DFT results

Compound; Symmetry; Case; observed; Functional; Average volume per atom [Å³/atom]
monoclinic Al7Ir6Si5; Cm; no spin; -; DFT-r2SCAN; 14.7
cubic SnPd; Fm-3m; -; SnPd (Pnma): volume = 18.74 Å³/atom (diffraction); DFT-r2SCAN; 20.7
K3FeTe2O9; P-1; -; -; DFT-r2SCAN; 14.6
LaRu4P12; Im-3; -; -; DFT-r2SCAN; 15.5
monoclinic CdCs2GeI6; Pm; -; -; DFT-r2SCAN; 43.1
AgBiSeBr2; Pnma; -; -; HSE06+D3; 26.1
monoclinic LuLiBr2Cl2; P2/c; -; -; r2SCAN+rVV10; 25.8
ThCr2Si2-type Co2RbSe2; -; -; -; DFT-r2SCAN; 22.0